With r2SCAN meta-GGA, we obtain for the (112̄0) facet of rhombohedral Mn₃Co₃Ga₂ [R3m] (remark: on (11−20), O next to Mn, H to Co) an Ea(H₂O* dissociation, r2SCAN) of 0.53 eV and a DFT-r2SCAN transition-state energy for bond cleavage in H₂O of -0.001 eV.
Calculations on orthorhombic Na₂MgTe₂ [Ibam] with HSE06 hybrid DFT yield a calculated min. direct gap of 2.90 eV and a calculated band gap including spin-orbit coupling of 2.68 eV.
With r2SCAN meta-GGA, we obtain for triclinic Ta₅H₃ [P1] a shear modulus μ of 63 GPa and a Young's modulus of 173 GPa.
Calculations on the (2-21) surface of In2SeS5 [P1] with r2SCAN+rVV10 yield a γ_surf of 0.3 J/m2.
Calculations on tetragonal ReMnIr₆ [P4/mmm] with r2SCAN meta-GGA yield a transport spin polarisation Pt (negative for minority spin) of 0.00 %, a minimum plasma frequency over all directions of 3.13 eV, a largest principal value of the plasma frequency tensor of 5.86 eV, a ρλ of 9.8 10⁻¹⁶ Ω m², a (ρλ)_min (best transport axis) of 7.4 10⁻¹⁶ Ω m² and a resistivity times electron mean free path along the axis where the product is largest of 27.4 10⁻¹⁶ Ω m².
Calculations on monoclinic CuAlTeSe [Cc] with DD-r2SCANH with spin-orbit coupling yield a calculated Eg of 2.3 eV.
With the study of a defect (r2SCAN, against HSE06's band edges), we obtain for interstitial Na in Sr2Al6O11 [Pnnm] a defect formation energy for a midgap Fermi level, minimized over the allowed atomic chemical potentials of -0.38 eV and an interstitial formation energy at mid-gap (elemental reference) of -0.48 eV.
With r2SCAN meta-GGA, we obtain for the (211) facet of cubic Hf₆Ni₇Al₁₆ [Fm3̄m] (spin-restricted) a γ_surf of 2.1 J/m2.
Calculations on tetragonal Ca₂Pd₃AuSi₄ [P4̄m2] with r2SCAN meta-GGA yield a formation energy from the elements of -0.7 eV atom⁻¹.
With DFT (PBEsol), we obtain for hexagonal Sc₄InN₃ [P6₃/mmc] a bulk modulus B of 142 GPa.
Calculations on a Mg substitutional on Bi (MgBi) in triclinic La₄Bi₂O₉ [P1] with the study of a defect (r2SCAN, against HSE06's band edges, with one trapped carrier's self-interaction removed) yield a defect formation energy for a midgap Fermi level, minimized over the allowed atomic chemical potentials of 0.76 eV.
With r2SCAN meta-GGA, we obtain for monoclinic Sn₃GeO₅ [P2₁] a total magnetic moment per atom of 0.0 μB/atom.
Calculations on monoclinic CoSi₃P₃ [P2₁] with DD-r2SCANH yield a calculated Eg of 1.8 eV. Measurements on it find a band gap of 1.46 eV (powder, diffuse reflectance).
With r2SCAN+U, we obtain for Ca8La8Mn7Fe8ZrO48 [P1] a shear modulus μ of 93 GPa and a Young's modulus of 238 GPa.
Calculations on Ba2MgMoO6 [Fm-3m] with r2SCAN+U yield a bulk modulus B of 134 GPa.
Calculations on hexagonal ZrNb₃N₄ [P6̄m2] with r2SCAN meta-GGA yield a formation energy from the elements of -1.4 eV atom⁻¹.
Calculations on tetragonal ordered Cu₂Mg₀.₀₆₂₅Cd₀.₉₃₇₅O₄ [I4̄] with r2SCAN+U yield a volumetric mass density of 6.67 g/cm^3 and a decomposition energy ΔEd (compound minus competing phases) of 6 meV/atom.
With r2SCAN+rVV10, we obtain for BaCa(O2)2 [C2/m] a volumetric mass density of 4.54 g/cm^3, a decomposition energy ΔEd (compound minus competing phases) of 88 meV/atom and a cohesive energy of the solid of 4.75 eV atom⁻¹.
With r2SCAN+rVV10, we obtain for monoclinic distrontium silicate a bulk modulus B of 95 GPa.
Calculations on the (210) facet of orthorhombic HfFeP [Pnma] (spin-restricted) with r2SCAN+rVV10 yield a γ_surf of 2.5 J/m2.
Calculations on the (103) facet of orthorhombic ScNiRu [Imma] (spin-restricted) with r2SCAN meta-GGA yield a WF of 4.2 eV.
Calculations on the (101̄2) facet of trigonal CaTi₂N₃ [P3̄m1] with r2SCAN meta-GGA yield a WF of 2.4 eV.
With r2SCAN+U+rVV10, we obtain for triclinic CuMgP₂O₇ [P1̄] a total magnetic moment per atom of 0.0 μB/atom.
With r2SCAN meta-GGA, we obtain for a neutral vacant Al site (VAl) in orthorhombic Au₃Al₂ [Pnma] a total magnetic moment difference (cell with one vacancy minus perfect cell) of 0.00 μ_B.